Computed values

- KO2Cl (space group Cmcm): r2SCAN+D4 calculated minimum direct energy gap 3.367 eV
- RbNaMg2P2 (space group P4mm): B1WC calculated minimum direct energy gap 2.095 eV
- Pb4SnTe5 (space group R-3m): optB86b-vdW calculated minimum direct energy gap 0.633 eV; vs experiment: Pb0.8Sn0.2Te (alloy, Fm-3m): band gap = 0.21 eV (300 K, p-type, near-surface region, from extrapolation of capacitance curve, electrolyte capacitance-voltage)
- chalcopyrite silver aluminum selenide, under uniaxial strain of +2% in the [100] direction: PBEsol+D3(BJ) calculated minimum direct energy gap 1.099 eV; vs experiment: unstrained AgAlSe2 (I-42d): band gap = 2.55 eV
- CaCu2SiSe4 (space group I-42m): HSE06 calculated minimum direct energy gap 2.455 eV, harmonic mean of the directional hole effective masses 0.641 m_0, Hill shear modulus 14.19 GPa, VRH Young's modulus 38.95 GPa, elastic stiffness c11 84.89 GPa, elastic stiffness c12 55.62 GPa
- TaNb2S6H3 (space group Cm): HSE06+D3(BJ) calculated minimum direct energy gap 2.498 eV, harmonic mean of the directional hole effective masses 1.008 m_0, Hill shear modulus 51.01 GPa, VRH Young's modulus 124.5 GPa, ν_VRH 0.220
- ordered In0.2Ga0.2Al0.6Sb (space group R3m): LDA calculated minimum direct energy gap 0.192 eV
- IGZO (InGaZnO4) (space group R3m), under biaxial strain of -2% in the (11-20) plane: r2SCAN calculated minimum direct energy gap 1.770 eV; vs experiment: unstrained InGaZnO4 (R-3m): band gap = 3.5 eV (single crystal)